formula	symmetry	system	functional	remark	result	experiment
CaCu5-type lanthanum pentanickel	-	-	DFT-PBEsol	-	spin moment of Ni 0.33 μB	-
potassium sulfate	Pnma	-	revPBE	-	isotropic shear modulus 9.34 GPa; isotropic Young's modulus 23.5 GPa; isotropic Poisson's ratio 0.259; elastic constant C11 31.2 GPa; elastic constant C12 12.2 GPa; elastic constant C13 7.1 GPa	shear modulus 17.4 GPa, Young's modulus 44.1 GPa, Poisson's ratio 0.27
gadolinium arsenide	Fm3̄m	-	DFT-PBEsol	-	lattice constant a 5.802 Å	a = 5.854 Å
SnBaS₂	P2₁/c	-	PBE0	-	lattice constant a 6.125 Å; lattice constant b 12.339 Å; lattice constant c 6.294 Å; cell angle β 95.85 degrees	a = 6.092, b = 12.162, c = 6.246 Å (monoclinic, P21/c setting, powder XRD, on the paper's own axes)
åkermanite (dicalcium magnesium disilicate)	-	-	PBE0	-	volume 13 Å³/atom	volume 12.81 Å³/atom (297 K, diffraction)
colquiriite LiCAF	-	-	PBE0	-	computed least direct gap 10.93 eV	optical gap 10.7 eV (optical absorption edge)
orthorhombic yttrium fluoride	-	-	revPBE+D3	-	formation energy -4.1 eV/atom	formation enthalpy -1718 kJ/mol (at 298 K)
orthorhombic aluminum tungstate	-	-	r2SCAN+rVV10	-	volume 15 Å³/atom	-
sodium peroxide	P6̄2m	-	rev-vdW-DF2	-	volume 12 Å³/atom	volume 12.40 Å³/atom (diffraction)
zinc-blende BeSe	F-43m	-	DFT-PBEsol	-	lattice constant a 5.129 Å	a = 5.139 Å (sphalerite, 298 K)
ceria (CeO₂)	-	on the r2SCAN structure	r2SCAN with independent particles and r2SCAN's gap, at long wavelengths	-	refractive index 2.64; birefringence 0.000	refractive index 2.4
rock-salt hafnium carbide	Fm3̄m	-	rVV10	-	volume 13 Å³/atom	-
Yb-211 (CuYb₂BaO₅)	-	-	revPBE+D3	-	spin moment of Yb 0.70 μB; spin moment of Cu 0.29 μB	-
Pb₂RbBr₅	I4/mcm	on the r2SCAN+rVV10 structure	DD-r2SCANH with spin-orbit coupling	-	computed least direct gap 4.11 eV	optical gap 3.42 eV (polarized optical absorption edge)
K2NiF4-type distrontium ruthenate	-	-	revPBE	-	volume 14 Å³/atom	volume 13.75 Å³/atom (diffraction)
calcium tantalum oxynitride	Pmc2₁	-	r2SCANh	-	computed least direct gap 2.73 eV	CaTaO2N (Pnma): optical gap 2.4 eV (powder, diffuse reflectance onset)
Mo3Sb7	Im-3m	-	HSEsol	-	lattice constant a 9.476 Å	a = 9.591 Å (Ir3Ge7 type)
zinc-blende InAs	F-43m	-	revTPSS	-	computed band gap 0.0 eV	band gap 0.36 eV (cubic, 300 K)
iridium disulfide	Pnma	-	MS2	-	computed band gap 0.8 eV	optical gap 0.9 eV (300 K, direct)
Cu₃Ba₂NaS₅	C2/m	-	DFT-r2SCAN	-	lattice constant a 16.584 Å; lattice constant b 5.537 Å; lattice constant c 10.437 Å; cell angle β 98.49 degrees	-
fluorite-type SrCl2	Fm-3m	-	B3LYP	-	highest phonon at Γ with LO-TO splitting 218 cm⁻¹; LO phonon at Γ 218 cm⁻¹	zone-centre LO phonon 243 cm⁻¹ (fluorite)
rubidium tetrachlorocuprate	Cmce	-	optB88-vdW	-	spin moment of Cu 0.51 μB	-
hexagonal close-packed ruthenium	-	-	rVV10	-	lattice constant a 2.746 Å; lattice constant c 4.333 Å	a = 2.704, c = 4.282 Å (hcp, 298 K)
sodium magnesium fluoride	Pnma	-	OFR2	-	lattice constant a 5.466 Å; lattice constant b 7.600 Å; lattice constant c 5.311 Å	a = 5.487, b = 7.666, c = 5.361 Å (diffraction, on the paper's own axes)
cubic Laves phase Al₂Ca	-	-	r2SCAN+rVV10	-	bulk modulus 62 GPa	bulk modulus 47 GPa
hetaerolite (zinc manganite)	-	-	HSEsol	-	volume 10 Å³/atom	volume 10.80 Å³/atom (diffraction)
sodium	Im3̄m	-	DFT-HSE06	-	volume 38 Å³/atom	volume 37.98 Å³/atom (78 K, diffraction)
nickel sulfate	Cmcm	-	LAK	-	lattice constant a 5.181 Å; lattice constant b 7.889 Å; lattice constant c 6.395 Å	a = 5.155, b = 7.842, c = 6.338 Å (diffraction, on the paper's own axes)
LaRu4Sb12	Im-3	-	r2SCAN+rVV10	-	elastic constant C33 216 GPa; elastic constant C44 45.9 GPa; elastic constant C66 45.9 GPa	-
YNiGe3	Cmmm	-	r2SCAN0	-	formation energy -0.6 eV/atom	-
rock-salt lead telluride	-	-	revPBE	negative for an imaginary frequency, though too near zero to be told from a real one	TO phonon at Γ -8.88 cm⁻¹	zone-centre TO phonon 32.2 cm⁻¹ (300 K)
Na₂MgC₂O₆	R3̄	-	r2SCANh, Reuss's bound, as under hydrostatic pressure	-	bulk modulus 74 GPa	bulk modulus 68.6 GPa (single crystal, synchrotron single-crystal XRD in a diamond-anvil cell)